DFT results

| Formula | Symmetry | Functional | Calculated band gap [eV] | expt. |
|---|---|---|---|---|
| V2ZrS4Te2 | P-3m1 | PBEsol+DMFT | 0.0 | - |
| skippenite (Bi2Se2Te) | R-3m | HSEsol | 1.3 | Bi2Se2Te (alloy, R-3m): band gap = 0.25 eV (ARPES at 10-80 K) |